First-principles data

compound & symmetry & case & method & remark & result & measured \\
\hline
Y$_{2}$FeAl$_{5}$Ga intermetallic & No. 107 & - & LDA & - & near-Fermi-level density of states (DOS, window half-width ≈ 0.4 eV) 0.549 states/eV per atom; magneto-crystalline anisotropy energy per atom (positive values indicate an easy axis) 0.000 meV atom⁻¹; volumetric magnetocrystalline anisotropy K$_{mc}$ (positive for easy axis, negative for easy plane) 0.001 MJ/m³ & - \\
AuCu2SbS4 & Fmm2 & - & PBEsol & - & near-Fermi-level density of states (DOS, window half-width ≈ 0.4 eV) 0.315 states/eV per atom & - \\
iron germanide FeGe$_{2}$ & No. 140 & - & PBEsol & - & near-Fermi-level density of states (DOS, window half-width ≈ 0.4 eV) 0.550 states/eV per atom; spin polarization near E$_{F}$ -30.44 %; highest spin magnetic moment among all atomic sites 1.194 Bohr magnetons & ordered moment 1 μB (for Fe, 4.2 K, approximate) \\
zirconium molybdenum vanadium sulfide ZrMo$_{2}$VS$_{8}$ & No. 25 & Cl substituting for S (next to 2 Mo and 1 V), 1 in 16 & LDA & - & near-Fermi-level density of states (DOS, window half-width ≈ 0.4 eV) 0.463 states/eV per atom & - \\
Ba2 Cu1 O6 Po1 & No. 225 & neutral Po vacancy, 40-atom cell & MS-B86bl & - & near-Fermi-level density of states (DOS, window half-width ≈ 0.4 eV) 0.638 states/eV per atom & - \\
CaPt2O4 & P42/mmc & Cu substituting for Pt, 1 in 8 & r²SCAN+rVV10 & - & near-Fermi-level density of states (DOS, window half-width ≈ 0.4 eV) 0.570 states/eV per atom & - \\
Ti$_{3}$MoRh$_{2}$ intermetallic & No. 164 & Ag substituting for Rh (next to 8 Ti), 1 in 12 & HSEsol & - & near-Fermi-level density of states (DOS, window half-width ≈ 0.4 eV) 0.360 states/eV per atom & - \\
Ti$_{9}$ZnIn$_{2}$ intermetallic & No. 123 & neutral antisite Zn on the Ti sublattice (site 2 of 4), 24-atom cell & r²SCAN+D3(BJ)-ATM & - & near-Fermi-level density of states (DOS, window half-width ≈ 0.4 eV) 1.158 states/eV per atom & - \\
magnesium iridium zinc oxide MgIrZn$_{2}$O$_{6}$ & No. 146 & neutral Li at an interstitial site, 40-atom cell & LDA & - & near-Fermi-level density of states (DOS, window half-width ≈ 0.4 eV) 0.532 states/eV per atom & - \\
TiCuAl intermetallic & No. 107 & Ag substituting for Cu, 1 in 9 & r2SCAN & - & near-Fermi-level density of states (DOS, window half-width ≈ 0.4 eV) 0.646 states/eV per atom & - \\
lanthanum gold zinc arsenide LaAuZnAs$_{2}$ & No. 156 & - & HSEsol & - & near-Fermi-level density of states (DOS, window half-width ≈ 0.4 eV) 0.040 states/eV per atom & - \\
Ti3Te & Pm-3n & neutral B interstitial, 32-atom cell & LDA & - & near-Fermi-level density of states (DOS, window half-width ≈ 0.4 eV) 1.238 states/eV per atom & - \\
V5CAs3 & P63/mcm & - & r²SCAN+rVV10 & - & near-Fermi-level density of states (DOS, window half-width ≈ 0.4 eV) 0.812 states/eV per atom & - \\
TaNbAu$_{4}$ intermetallic & No. 65 & - & r2SCAN & - & near-Fermi-level density of states (DOS, window half-width ≈ 0.4 eV) 0.311 states/eV per atom; shear modulus (VRH average) 69.08 GPa; Young's modulus (Voigt–Reuss–Hill average) 186.1 GPa; E$_{mix}$ (ref. NbAu$_{2}$ and TaAu$_{2}$, both P6/mmm) -2.876 meV atom⁻¹; VRH Poisson's ratio 0.347; longitudinal wave velocity of the polycrystalline aggregate 4.148 km/s & - \\
hafnium tantalum vanadium silicide HfTaVSi$_{6}$ & No. 3 & Nb substituting for Ta, 1 in 4 & MS-B86bl & - & near-Fermi-level density of states (DOS, window half-width ≈ 0.4 eV) 0.285 states/eV per atom & - \\
CaCuIn$_{4}$ intermetallic & No. 11 & - & optB88-vdW & - & near-Fermi-level density of states (DOS, window half-width ≈ 0.4 eV) 0.309 states/eV per atom & - \\
Zr$_{3}$PtPd$_{2}$Al$_{3}$ intermetallic & No. 157 & - & r2SCAN & - & near-Fermi-level density of states (DOS, window half-width ≈ 0.4 eV) 0.638 states/eV per atom & - \\
Al1 As1 Ga1 N1 & No. 17 & - & HSE06 & - & near-Fermi-level density of states (DOS, window half-width ≈ 0.4 eV) 0.116 states/eV per atom & - \\
Ge3 Ni1 Pd1 Ru2 Si1 & No. 8 & - & PBEsol & - & near-Fermi-level density of states (DOS, window half-width ≈ 0.4 eV) 0.377 states/eV per atom; E$_{mix}$ (ref. Ru$_{2}$PdNiGe$_{4}$ and Ru$_{2}$PdNiSi$_{4}$, both Pm) 5.901 meV atom⁻¹ & - \\
Hf2AlGe4 & P-4m2 & Mn substituting for Hf, 1 in 8 & PBEsol & - & near-Fermi-level density of states (DOS, window half-width ≈ 0.4 eV) 0.326 states/eV per atom; spin polarization near E$_{F}$ 11.47 %; net spin magnetization integrated over the cell 2.007 Bohr magnetons; highest spin magnetic moment among all atomic sites 2.487 Bohr magnetons & - \\
Zr2Cu2GeSiAs2 & P-4m2 & neutral Zr vacancy, 32-atom cell & SOGGA11 & - & near-Fermi-level density of states (DOS, window half-width ≈ 0.4 eV) 0.298 states/eV per atom & - \\
chromium manganese selenide CrMnSe$_{4}$ & - & neutral Mn vacancy in a sheet, 36-atom cell & r²SCAN+rVV10 & - & near-Fermi-level density of states (DOS, window half-width ≈ 0.4 eV) 0.391 states/eV per atom; spin polarization near E$_{F}$ 53.73 %; net spin magnetization integrated over the cell 24.93 Bohr magnetons; highest spin magnetic moment among all atomic sites 3.272 Bohr magnetons & - \\
N2 Si1 Sn1 Ti4 & No. 187 & neutral antisite Si on the Sn sublattice, 32-atom cell & PBEsol & - & near-Fermi-level density of states (DOS, window half-width ≈ 0.4 eV) 0.551 states/eV per atom & - \\
scandium nickel germanide ScNi$_{2}$Ge$_{2}$ & No. 139 & Y substituting for Sc, 1 in 5 & N12 & - & near-Fermi-level density of states (DOS, window half-width ≈ 0.4 eV) 0.676 states/eV per atom & - \\
Ta2CrMn8Al & P3m1 & neutral Mn vacancy (next to 6 Mn), 36-atom cell & r2SCAN & doubtful & near-Fermi-level density of states (DOS, window half-width ≈ 0.4 eV) 0.978 states/eV per atom; spin polarization near E$_{F}$ 1.04 %; net spin magnetization integrated over the cell 34.74 Bohr magnetons; highest spin magnetic moment among all atomic sites 2.905 Bohr magnetons & - \\
cobalt boride Co$_{2}$B & No. 140 & - & vdW-DF-cx & - & near-Fermi-level density of states (DOS, window half-width ≈ 0.4 eV) 1.086 states/eV per atom; spin polarization near E$_{F}$ -47.93 %; highest spin magnetic moment among all atomic sites 0.922 Bohr magnetons & ordered moment 0.76 μB (tetragonal I4/mcm, for Co, magnetization) \\
Li2OsCl6 & R-3 & Mn substituting for Li, 1 in 8 & rVV10 & - & near-Fermi-level density of states (DOS, window half-width ≈ 0.4 eV) 0.479 states/eV per atom; spin polarization near E$_{F}$ -72.18 %; net spin magnetization integrated over the cell 12 Bohr magnetons; highest spin magnetic moment among all atomic sites 4.466 Bohr magnetons & - \\
La$_{3}$TiPd$_{12}$ intermetallic & No. 123 & Sr substituting for La (site 1 of 2), 1 in 6 & GAM & - & near-Fermi-level density of states (DOS, window half-width ≈ 0.4 eV) 0.344 states/eV per atom & - \\
Au5Cu3Sn8 & P-3m1 & Bi substituting for Sn (site 4 of 4), 1 in 24 & HISS & - & near-Fermi-level density of states (DOS, window half-width ≈ 0.4 eV) 0.291 states/eV per atom & - \\
C1 Ge1 Nb1 Zr1 & No. 164 & neutral antisite Ge on the Nb sublattice, 32-atom cell & HSE03 & - & near-Fermi-level density of states (DOS, window half-width ≈ 0.4 eV) 0.337 states/eV per atom & - \\
As5 Mo4 P3 & No. 8 & Se substituting for As (site 3 of 5), 1 in 15 & PBEsol & - & near-Fermi-level density of states (DOS, window half-width ≈ 0.4 eV) 0.371 states/eV per atom & - \\
AgCu2TiS4 & I-42m & Sb substituting for S, 1 in 16 & r²SCAN+rVV10+SOC & - & near-Fermi-level density of states (DOS, window half-width ≈ 0.4 eV) 0.558 states/eV per atom & - \\